Al2Mn3B2 [Cmmm], FM spin arrangement / DFT-LDA / net magnetization 0.16 μB/atom
hexagonal zinc telluride [P63mc], -2% [11-20] uniaxial strain / PET-OMAD-S+D3(BJ) (machine-learned potential) / cell volume per atom 26.7 A^3/atom; vs observed: unstrained ZnTe (P63mc): volume 27.59 Å³/atom (diffraction)
BiAgCa2Se4 [P2/m] / PET-MAD-S 1.6 (machine-learned potential) / cell volume per atom 25.9 A^3/atom
TlC4O2F2 [P-1] / r2SCAN meta-GGA / orientationally averaged effective hole mass (harmonic average) 2.775 m0
GaAu3Eu [I4mm] / DFT (PBEsol) / density of electronic states g(E) within roughly 0.2 eV on either side of the Fermi level 1.303 states/eV per atom / DOS spin polarization near E_F 69.25 % / highest spin moment of any atom 6.518 μ_B
Ga5N3As2 [C2] / r2SCAN meta-GGA / volumetric mass density 5.914 g/cc / nearest-neighbor distance averaged over all atoms 2.070 Å / lattice parameter a 10.98 Å / b-axis length 4.963 Å / unit-cell parameter c 7.800 Å / lattice parameter β (conventional cell) 134.4 degrees
ZnS2C2Se6F6 [R-3], pressure: 6 GPa / r2SCAN+D3(BJ) / lattice parameter a 5.912 Å / unit-cell parameter c 27.00 Å / volumetric mass density 4.519 g/cc / nearest-neighbor distance averaged over all atoms 1.878 Å / minimum first-shell distance around S 1.816 Å / longest S–neighbour distance in the first coordination sphere 1.816 Å
Sn2As2Se5 [P-3m1], P-3m1 ordered phase, 29% dissimilar pairs / r2SCAN+rVV10 / cell volume per atom 24.6 A^3/atom
RhMnTe [F-43m] / r2SCAN meta-GGA / bulk modulus B_0 114 GPa
indium bismuthide (InBi) [P4/nmm], -1% [110] uniaxial strain / r2SCAN meta-GGA / cell volume per atom 31.5 A^3/atom; vs observed: unstrained InBi (P4/nmm): volume 29.88 Å³/atom (diffraction)
C9H4ClN3S2 [P21/c] / r2SCAN+D3(BJ) / orientationally averaged effective hole mass (harmonic average) 2.951 m0
ZrHfCN [P4mm] / optB88-vdW / ΔH_f -1.67 eV atom⁻¹